Calculated properties

Cs6OTe2 (space group P-3m1); r2SCAN+D3(BJ)-ATM; E$_{form}$: -1.27 eV per atom
δ-SnAu (space group P6$_3$/mmc, no. 194), [1$\bar{1}$00] axis strained uniaxially by +1%; SevenNet-l3i5 (machine-learned potential); strain energy: 0.289 meV atom⁻¹; uniaxial stress σ (positive in tension): 0.391 GPa
InB$_3$P$_3$Sb (space group R3m, no. 160); r2SCAN+D4+SOC; V/N: 16.2 Å3/atom
MnPdLaGe$_2$ (space group I$\bar{4}$m2, no. 119), -1% (110) biaxial strain; AM05+SOC; electronic DOS in a window of about ±0.2 eV centered on the Fermi energy: 0.494 states/eV per atom; maximum atom-resolved spin moment: 3.438 Bohr magnetons; maximum absolute m$_{orb}$ over all atomic sites: 0.013 Bohr magnetons
GaMnTi (space group I4mm, no. 107), at the lattice parameters of VMnGa; LDA (VWN) (remark: doubtful: the gap is so narrow that the bands may be crossed or inverted); calculated smallest valence-to-conduction band gap at the same k-point: 0.538 eV
double perovskite TaScBa$_2$O$_6$ (space group Fm$\bar{3}$m, no. 225); MACE-MPA-0 (machine-learned potential); V/N: 14.4 Å3/atom
zinc sulfide (ZnS) (space group P3m1, no. 156), -1% (10$\bar{1}$0) biaxial strain; HSE06; minimum optical phonon frequency ω$_{min}$ at the Γ point (imaginary modes negative): 27.36 cm⁻¹
Hf2IrO8V (space group Cmm2), at the lattice parameters of Hf2NbIrO8; LDA; calculated bandgap energy: 0.18 eV
calcium pyrovanadate (Ca$_2$V$_2$O$_7$) (space group P$\bar{1}$, no. 2); r²SCAN; static k value: 13.5
aluminum monoselenide (AlSe) (space group Immm, no. 71); HSE06; V/N: 19.9 Å3/atom
fergusonite lanthanum niobate (space group C2/c, no. 15), +1.2% (001) biaxial strain; r²SCAN; minimum optical phonon frequency ω$_{min}$ at the Γ point (imaginary modes negative): 87.96 cm⁻¹; average high-frequency dielectric constant: 4.340; static refractive index n(0) averaged over directions: 2.083; vs measured: unstrained LaNbO4 (C2/c): refractive index = 2.087 (at 589 nm, least principal value)
GaBr$_2$I (space group C2/m, no. 12), under 2 GPa; HSE06+D3; lattice parameter a: 12.14 Å; b: 7.269 Å; lattice parameter c: 7.268 Å; volumetric mass density: 4.471 g/cm³; mean NN distance: 2.359 Å; minimum first-shell distance around Br: 2.263 Å
AlY2LuO6 (space group P3m1); PBEsol; directional harmonic mean hole mass ⟨1/m$_h$*⟩⁻¹: 0.921 m_0
Al$_2$Co$_3$V (space group P4/mmm, no. 123); r²SCAN; minimum optical phonon frequency ω$_{min}$ at the Γ point (imaginary modes negative): 152.4 cm⁻¹
ZnLiCsTe$_2$ (space group P3m1, no. 156); PBEsol; Θ$_D$ (elastic): 180.7 K
wolframite-type scandium niobate (space group P2/c, no. 13), +3% (001) biaxial strain; r2SCAN+D3(BJ); V/N: 11.9 Å3/atom
Ga$_4$InAs$_2$Sb$_3$ (space group R3m, no. 160), [0001] axis strained uniaxially by -0.75%; PBEsol; minimum optical phonon frequency ω$_{min}$ at the Γ point (imaginary modes negative): 31.56 cm⁻¹
Al$_2$Co$_2$Ti (space group I4/mmm, no. 139); PBEsol; V/N: 13.0 Å3/atom
TaTi$_7$C$_4$ (space group R3m, no. 160); LDA; V/N: 12.8 Å3/atom
Ta$_2$YSi$_2$C (space group P4/mmm, no. 123), at the lattice parameters of YMo$_2$Si$_2$C; PBEsol; ρλ along the c-axis: 29.97 10⁻¹⁶ Ω m²
In$_2$NaKSi$_2$ (space group P4mm, no. 99); vdW-DF2; V/N: 30.1 Å3/atom
Sn$_4$CuPd$_2$ (space group R$\bar{3}$m, no. 166), under 4 GPa; r²SCAN; minimum optical phonon frequency ω$_{min}$ at the Γ point (imaginary modes negative): 56.46 cm⁻¹
AlCr$_2$Mo (space group Fm$\bar{3}$m, no. 225); PBEsol; Θ$_D$ (elastic): 529.1 K
yttrium bromide (YBr$_3$) (space group C2/m, no. 12); rVV10; E$_{form}$: -2.19 eV per atom; vs measured: YBr3 (R-3): formation enthalpy = -845.6 kJ/mol (298 K, solution calorimetry in 4 N HX)
Li2SiTe3 (space group Cc); r²SCAN; calculated smallest valence-to-conduction band gap at the same k-point: 2.033 eV
AuZr$_4$ (space group I4/mmm, no. 139); PBEsol+SOC; calculated bandgap energy: 0.00 eV
WMoNi$_2$Ge$_4$Si$_4$ (space group C222, no. 21); r²SCAN; V/N: 14.0 Å3/atom
3R beta-CuCNS; LDA; V/N: 16.0 Å3/atom; vs measured: CuCNS (Pbca): volume = 16.53 Å³/atom (diffraction)
ScPt2In (space group P4/mmm); PET-MAD-S 1.6 (machine-learned potential); minimum optical phonon frequency ω$_{min}$ at the Γ point (imaginary modes negative): 78.31 cm⁻¹
ordered PbGe$_{0.5}$Sn$_{0.5}$ (space group Pmm2, no. 25); LDA; electronic DOS in a window of about ±0.2 eV centered on the Fermi energy: 0.183 states/eV per atom
SrCaLi2P2 (space group P-3m1); r2SCAN0; calculated bandgap energy: 2.80 eV
CsBeCl3 (space group C2/m); r2SCAN+D4 (remark: doubtful); directional harmonic mean hole mass ⟨1/m$_h$*⟩⁻¹: 4.468 m_0